Formula & Space group & Case & measured & Theory & Remark & V/N [Å³/atom] \\
\hline
Na2PH & I4mm & - & - & PET-OMAD-S (machine-learned potential) & - & 20 \\
CsPbCO3F & P-6m2, No. 187 & - & volume = 18.35 Å³/atom (293 K, diffraction) & SevenNet-0 (machine-learned potential) & - & 19 \\
Ba2SrGa2AsP3 & Cm, No. 8 & - & - & hybrid DFT (HSE06) & - & 27 \\
Ga2AlAs3 (gallium aluminum arsenide) & Cmc21, No. 36 & - & - & PET-OMat-S (machine-learned potential) & - & 24 \\
K2CuIrH6 & P-3m1 & +0.5% biaxial strain in the (0001) plane & - & DFT (r2SCAN) & - & 14 \\
Sr2Zn & I4/mcm & - & - & PET-MAD-S 1.6 (machine-learned potential) & - & 39 \\
YPSe4 & P-1, No. 2 & pressurized to 0.5 GPa & - & rVV10 & - & 27 \\
CrRh4 intermetallic & I4/m, No. 87 & uniaxial [100] strain of -1% & - & DFT (r2SCAN) & - & 14 \\
Hf4ZnGaC2 (hafnium zinc gallium carbide) & P-6m2, No. 187 & - & - & hybrid DFT (HSE06) & - & 16 \\
TiSi2-type RuAl2 & - & - & - & DFT (r2SCAN) & - & 14 \\
Sc3AlO & Pm-3m & - & - & DFT-PBEsol & - & 16 \\
Pb4SnTe5 & R-3m & - & - & GFN1-xTB (tight binding) & - & 29 \\
HgGa4P4Se & R3m, No. 160 & - & - & GAM & - & 23 \\
CaCdAsH & P63mc & - & - & DFT-PBEsol & - & 20 \\
Ga3GeCN3 & Pm, No. 6 & pressurized to 4.5 GPa & - & BEEF-vdW & - & 12 \\
r-BN & R3m, No. 160 & - & BN (F-43m): volume = 5.91 Å³/atom (diffraction) & r2SCAN+rVV10 & - & 9 \\
Hf3ZrN4 (hafnium zirconium nitride) & Pmmm, No. 47 & - & - & MACE-MPA-0 (machine-learned potential) & - & 12 \\
CaCu2GaGe (calcium copper gallium germanide) & I4mm, No. 107 & - & - & DFT (LDA) & - & 17 \\
In2Al2As3Sb & R3m, No. 160 & uniaxial [1-100] strain of +1% & - & SG4 & - & 27 \\
Al2PAs & C2/m, No. 12 & - & - & DFT-PBEsol & - & 22 \\
Y3LuB4 & Cm & -0.8% biaxial strain in the (001) plane & - & MS-B86bl & - & 18 \\
In4Ni4BiSb3 (indium nickel bismuth antimonide) & P-43m, No. 215 & - & - & DFT (r2SCAN) & - & 20 \\
MoAu2Cu intermetallic & P4mm, No. 99 & - & - & DFT (LDA) & - & 15 \\
Sr2RuAlO6 (strontium ruthenium aluminum oxide) & Fm-3m, No. 225 & +1.5% (001) biaxial strain & - & MS1 & not the ground state & 12 \\